Calculated properties

crystal & symmetry & expt. & method & result \\
\hline
Sr$_2$Mg$_2$Pd$_2$Sn$_3$Ge & C2 & - & DFT-r2SCAN & density 5.978 g/cm³; avg. NN distance r$_{NN}$ 2.815 angstrom; lattice parameter a 6.417 angstrom; unit cell dimension b 11.75 angstrom; c-axis lattice parameter 6.378 angstrom; conventional-cell β 90.81 deg \\
PdAuCuSn$_2$ & P3m1 & - & DFT-r2SCAN & density 10.45 g/cm³; avg. NN distance r$_{NN}$ 2.634 angstrom; lattice parameter a 4.534 angstrom; c-axis lattice parameter 5.395 angstrom; average distance from the Cu site to its 11 nearest neighbors 2.862 angstrom \\
Ba2Cu3AgO4 & C2/m & - & DFT-HSE06 & density 6.141 g/cm³; avg. NN distance r$_{NN}$ 2.004 angstrom; lattice parameter a 11.56 angstrom; unit cell dimension b 5.703 angstrom; c-axis lattice parameter 5.934 angstrom; conventional-cell β 118.3 deg \\
ZnHfSiO$_5$ & C2/c & - & DFT-r2SCAN & density 5.657 g/cm³; avg. NN distance r$_{NN}$ 1.738 angstrom; lattice parameter a 7.654 angstrom; unit cell dimension b 8.131 angstrom; c-axis lattice parameter 7.619 angstrom; conventional-cell β 119.4 deg \\
Mg$_3$Cd$_2$HgSe$_6$ & P3m1 & - & DFT-r2SCAN & density 4.856 g/cm³; avg. NN distance r$_{NN}$ 2.606 angstrom; lattice parameter a 4.288 angstrom; c-axis lattice parameter 20.88 angstrom; average distance from the Se site to its 4 nearest neighbors 2.621 angstrom \\
Nb$_3$Au & Pm$\bar{3}$n & a = 5.215 Å (diffraction) & DFT-r2SCAN & density 11.14 g/cm³; avg. NN distance r$_{NN}$ 2.684 angstrom; lattice parameter a 5.214 angstrom; mean interatomic distance between gold and its 12 nearest neighbouring atoms 2.915 angstrom \\
Ru$_3$Mo$_3$N$_4$ & P4mm & - & DFT-PBEsol & density 9.775 g/cm³; avg. NN distance r$_{NN}$ 2.044 angstrom; lattice parameter a 2.917 angstrom; c-axis lattice parameter 12.92 angstrom; average distance from the Ru site to its 5 nearest neighbors 2.157 angstrom \\
FrAsN$_2$ & Fd$\bar{3}$m & - & DFT-r2SCAN & density 7.861 g/cm³; avg. NN distance r$_{NN}$ 2.181 angstrom; lattice parameter a 8.198 angstrom; average distance from the As site to its 4 nearest neighbors 1.775 angstrom \\
BaSr3Te2Br4 & Pm & - & r²SCAN+D3(BJ) & density 4.240 g/cm³; avg. NN distance r$_{NN}$ 3.127 angstrom; lattice parameter a 8.175 angstrom; unit cell dimension b 4.709 angstrom; c-axis lattice parameter 10.30 angstrom; conventional-cell β 105.6 deg \\
MgPbSe$_2$ & P$\bar{3}$m1 & - & DFT-PBEsol & density 6.586 g/cm³; avg. NN distance r$_{NN}$ 2.841 angstrom; lattice parameter a 4.037 angstrom; c-axis lattice parameter 6.956 angstrom; average distance from the Pb site to its 6 nearest neighbors 3.063 angstrom \\
BaN$_6$ & Fddd & BaN6 (P21/m): density = 3.22 g/cm³ & DFT-r2SCAN & density 3.047 g/cm³; avg. NN distance r$_{NN}$ 1.412 angstrom; lattice parameter a 6.358 angstrom; unit cell dimension b 12.17 angstrom; average distance from the Ba site to its 8 nearest neighbors 2.864 angstrom \\
Ba2ScLiO4 & P4/mmm & - & DFT-r2SCAN & density 4.770 g/cm³; avg. NN distance r$_{NN}$ 2.121 angstrom; lattice parameter a 4.122 angstrom; c-axis lattice parameter 8.001 angstrom; average distance from the Li site to its 2 nearest neighbors 1.763 angstrom \\
Ta$_3$Co$_2$In$_3$ & P$\bar{6}$2m & - & DFT-r2SCAN & density 12.22 g/cm³; avg. NN distance r$_{NN}$ 2.704 angstrom; lattice parameter a 7.188 angstrom; c-axis lattice parameter 3.053 angstrom; average distance from the Ta site to its 12 nearest neighbors 2.881 angstrom \\
Eu$_2$Co$_4$AsP$_3$ & Amm2 & - & DFT-PBEsol & density 8.087 g/cm³; avg. NN distance r$_{NN}$ 2.373 angstrom; lattice parameter a 5.444 angstrom; unit cell dimension b 5.433 angstrom; c-axis lattice parameter 9.824 angstrom; average distance from the Co site to its 4 nearest neighbors 2.235 angstrom \\
PbSn4Te5 & C2/m & - & DFT-r2SCAN & density 6.675 g/cm³; avg. NN distance r$_{NN}$ 3.182 angstrom; lattice parameter a 15.02 angstrom; unit cell dimension b 4.527 angstrom; c-axis lattice parameter 11.10 angstrom; conventional-cell β 119.5 deg \\
In$_2$Se$_5$S & P1 & - & r²SCAN+D3(BJ) & density 4.861 g/cm³; avg. NN distance r$_{NN}$ 2.431 angstrom; lattice parameter a 4.037 angstrom; unit cell dimension b 6.898 angstrom; c-axis lattice parameter 8.908 angstrom; mean interatomic distance between selenium and its 2 nearest neighbouring atoms 2.472 angstrom \\